- Mn2Fe2Co2GaAl (space group P-4m2): r2SCAN interband ε2 (3 eV) 19, interband ε2 (5 eV) 8.1
- Ba2Pd3SnSb4 (space group P-4m2): r2SCAN+rVV10 nearest neighbours (Pd–Sb) 2.67 Å, nearest neighbours (Sn–Sb) 2.88 Å, nearest neighbours (Ba–Sb) 3.59 Å
- As1 Hf2 Rh1 (space group P2$_1$/m, No. 11): r2SCAN plasma frequency 3.55 eV, rms Fermi velocity 3.85 ×10⁵ m/s, resistivity times mean free path 16.8 ×10⁻¹⁶ Ω m², lowest plasma frequency 3.05 eV, highest plasma frequency 4.11 eV, resistivity times mean free path along best axis 14.2 ×10⁻¹⁶ Ω m²
- In1 Ir2 Sr2 (space group C2/c, No. 15): r2SCAN states at the Fermi level per eV per atom of its element (Sr 4d) 0.22, states at the Fermi level per eV per atom of its element (Ir 5d) 0.65, states at the Fermi level per eV per atom of its element (In 5s) 0.044, states at the Fermi level per eV per atom of its element (In 5p) 0.52
- LaYZnGa (space group F-43m): r2SCAN bulk modulus 60 GPa
- Ca1 Cu1 F6 (space group R$\bar{3}$m, No. 166): r2SCAN width of hyperbolic range 0.11 eV, mean interband ε2 from 800 to 2500 nm 1.7
- neodymium tetraboride (space group P4/mbm, No. 127): r2SCAN formation energy -0.63 eV per atom [measured: formation enthalpy -266 kJ/mol (give or take 0.016, at 298 K)]
- P2 Se6 Sm1 Tl1 (space group P2$_1$, No. 4): r2SCAN+rVV10 elastic constant (C46) 2.3 GPa